DFT results

K3F2Br [#71] was studied in hybrid DFT (HSE06), where its unit-cell parameter a equals 4.344 Å, its length of lattice vector b equals 5.284 Å, its lattice constant c equals 13.55 Å, its crystal density equals 2.511 g/cm^3, its mean NN distance equals 2.726 Å and its minimum atomic pair distance r_min equals 2.575 Å.
A substitutional Au impurity at the Ag site in InZnAg2 [#139] (1 out of 16) was studied in DFT (r2SCAN), where its unit-cell parameter a equals 4.216 Å, its lattice constant c equals 7.999 Å, its average distance from the dopant site to its 12 nearest neighbors equals 2.930 Å and its lattice volume change on a per-atom basis equals -0.032 %.
MgRb3H5 [#140] was studied in hybrid DFT (HSE06), where its unit-cell parameter a equals 7.937 Å and its lattice constant c equals 12.32 Å.
Nb3TaP4 [#1] was studied in DFT (r2SCAN), where its unit-cell parameter a equals 4.716 Å, its length of lattice vector b equals 6.190 Å and its lattice constant c equals 9.432 Å.
Within DFT (r2SCAN), a substitutional Ga impurity at the Si site (site 1 of 10) in GeSi13C2 [#8] (1 out of 26) is found to have a unit-cell parameter a of 12.88 Å, a length of lattice vector b of 7.251 Å, a lattice constant c of 6.397 Å, a mean distance between the dopant and the closest atom of 2.070 Å and a lattice volume change on a per-atom basis of 0.238 %.
α-titanium was studied in DFT (r2SCAN), where its unit-cell parameter a equals 2.935 Å and its lattice constant c equals 4.638 Å. As measured, Ti (P63/mmc) has a = 2.95, c = 4.686 Å.
Mn4PSb2As [#6] was studied in DFT-PBEsol, where its unit-cell parameter a equals 5.630 Å, its length of lattice vector b equals 3.419 Å, its lattice constant c equals 6.275 Å, its crystal density equals 7.825 g/cm^3, its mean NN distance equals 2.352 Å and its mean interatomic distance between arsenic and its 6 nearest neighbouring atoms equals 2.542 Å.
A substitutional Ti impurity at the Zr site in WC-type zirconium monotelluride (1 out of 18) was studied in DFT (r2SCAN), where its unit-cell parameter a equals 3.799 Å, its lattice constant c equals 3.859 Å, its average distance from the dopant site to its 6 nearest neighbors equals 2.874 Å and its lattice volume change on a per-atom basis equals -0.580 %.
Within DFT (r2SCAN), K4Au7Ge2 [R-3m] is found to have a unit-cell parameter a of 6.508 Å and a lattice constant c of 28.04 Å. When it is measured, a = 6.411, c = 27.912 Å (diffraction).
A substitutional O impurity at the F site in FeKFCl2 [#123] (1 out of 6) was studied in DFT (r2SCAN), where its unit-cell parameter a equals 5.057 Å, its lattice constant c equals 3.891 Å, its average distance from the dopant site to its 2 nearest neighbors equals 1.782 Å and its lattice volume change on a per-atom basis equals -0.908 %.
PuPt [Cmcm] was studied in DFT-PBEsol, where its unit-cell parameter a equals 3.834 Å, its length of lattice vector b equals 10.63 Å, its lattice constant c equals 4.249 Å, its crystal density equals 16.84 g/cm^3, its mean NN distance equals 2.858 Å and its minimum atomic pair distance r_min equals 2.830 Å.
A (110)-oriented slab of La2Sr (approximately 8 Å thick) was studied in DFT-PBEsol, where its unit-cell parameter a equals 5.283 Å, its length of lattice vector b equals 16.71 Å, its mean NN distance equals 3.525 Å and its separation of the outermost nuclei along the surface normal equals 6.057 Å.
Within DFT-PBEsol, Pd2P [#157] is found to have a unit-cell parameter a of 6.393 Å and a lattice constant c of 3.559 Å.
Within DFT (r2SCAN), PdScY [#62] is found to have a unit-cell parameter a of 6.952 Å, a length of lattice vector b of 4.697 Å, a lattice constant c of 8.412 Å, a crystal density of 5.810 g/cm^3, a mean NN distance of 2.716 Å and a minimum atomic pair distance r_min of 2.662 Å.
Within DFT-PBEsol, a substitutional Zn impurity at the Pt site in L10 PtNi (1 out of 16) is found to have a unit-cell parameter a of 2.675 Å, a lattice constant c of 3.567 Å, an average distance from the dopant site to its 12 nearest neighbors of 2.605 Å and a lattice volume change on a per-atom basis of -0.582 %.
Within DFT (r2SCAN), Zn6Au3Ca2 [#157] is found to have a unit-cell parameter a of 7.714 Å and a lattice constant c of 4.107 Å.
Within DFT (r2SCAN), a substitutional N impurity at the O site (next to 6 Ca) in MgCa3O4 [#123] (1 out of 16) is found to have a unit-cell parameter a of 3.351 Å, a lattice constant c of 9.282 Å, an average distance from the dopant site to its 6 nearest neighbors of 2.412 Å and a lattice volume change on a per-atom basis of 0.898 %.
A substitutional As impurity at the Se site (site 7 of 8) in Mo3TaSe8 [#6] (6.25% As doping) was studied in r2SCAN+D3(BJ), where its unit-cell parameter a equals 6.609 Å, its length of lattice vector b equals 3.346 Å, its lattice constant c equals 11.60 Å, its average distance from the dopant site to its 3 nearest neighbors equals 2.540 Å and its lattice volume change on a per-atom basis equals -0.739 %.
Within DFT-PBEsol, a substitutional Se impurity at the Br site in TiTlCs2Br6 [#139] (1 out of 18) is found to have a unit-cell parameter a of 7.971 Å, a lattice constant c of 11.25 Å, a mean distance between the dopant and the closest atom of 2.291 Å and a lattice volume change on a per-atom basis of -0.620 %.
TiHfS2Se2 [#156] was studied in r2SCAN+D3(BJ), where its unit-cell parameter a equals 3.591 Å and its lattice constant c equals 23.83 Å.
Within DFT (r2SCAN), Co4TaZr [#216] is found to have a unit-cell parameter a of 6.844 Å.
Ge substituting for W in 2H-WSe2 [P63/mmc] (1 in 18) was studied in r2SCAN+D3(BJ), where its unit-cell parameter a equals 3.321 Å, its lattice constant c equals 13.02 Å, its average distance from the dopant site to its 6 nearest neighbors equals 2.562 Å and its lattice volume change on a per-atom basis equals 0.998 %.
Within DFT (r2SCAN), a substitutional Ga impurity at the Al site in AlNiLa [#14] (1 out of 8) is found to have a unit-cell parameter a of 5.957 Å, a length of lattice vector b of 6.445 Å, a lattice constant c of 8.154 Å, an average distance from the dopant site to its 3 nearest neighbors of 2.408 Å and a lattice volume change on a per-atom basis of -0.316 %.
Pd6NbSc [#123] was studied in DFT (r2SCAN), where its unit-cell parameter a equals 3.947 Å and its lattice constant c equals 7.931 Å.
Within DFT-PBEsol, MnInScSe3 [#63] (remark: not the ground state) is found to have a unit-cell parameter a of 3.859 Å, a length of lattice vector b of 13.42 Å, a lattice constant c of 10.40 Å, a crystal density of 5.565 g/cm^3, a mean NN distance of 2.613 Å and a minimum atomic pair distance r_min of 2.422 Å.
A substitutional Nb impurity at the Ta site in ditantalum pentoxide (Ta2O5) [#65] (1 out of 8) was studied in DFT (r2SCAN), where its unit-cell parameter a equals 3.844 Å, its length of lattice vector b equals 13.06 Å, its lattice constant c equals 3.863 Å, its average distance from the dopant site to its 6 nearest neighbors equals 1.998 Å and its lattice volume change on a per-atom basis equals -0.033 %.
Within r2SCAN+D3(BJ), TiZrSe4 [#12] is found to have a unit-cell parameter a of 13.74 Å, a length of lattice vector b of 3.670 Å, a lattice constant c of 6.359 Å, a crystal density of 5.305 g/cm^3, a mean NN distance of 2.588 Å and a lattice parameter β (conventional cell) of 117.4 deg.
Within DFT (r2SCAN), a substitutional Si impurity at the Al site (next to 6 Al, 2 Cu and 6 Ni) in Al6Cu2Ni3Co [#38] (1 out of 12) is found to have a unit-cell parameter a of 2.871 Å, a length of lattice vector b of 5.824 Å, a lattice constant c of 17.12 Å, an average distance from the dopant site to its 14 nearest neighbors of 2.622 Å and a lattice volume change on a per-atom basis of -0.698 %.
Within DFT (r2SCAN), In7P4Sb3 [#1] is found to have a unit-cell parameter a of 4.373 Å, a length of lattice vector b of 9.765 Å and a lattice constant c of 10.67 Å.
InCuPt2 [#123] was studied in DFT (r2SCAN), where its unit-cell parameter a equals 4.042 Å, its lattice constant c equals 3.788 Å, its mean NN distance equals 2.769 Å and its mean interatomic distance between indium and its 12 nearest neighbouring atoms equals 2.799 Å.
Sc4Sr3O9 [#146] was studied in DFT (r2SCAN), where its unit-cell parameter a equals 5.671 Å and its lattice constant c equals 23.61 Å.
Al6Pd5 [#12] was studied in DFT (r2SCAN), where its unit-cell parameter a equals 7.449 Å, its length of lattice vector b equals 12.66 Å and its lattice constant c equals 4.245 Å.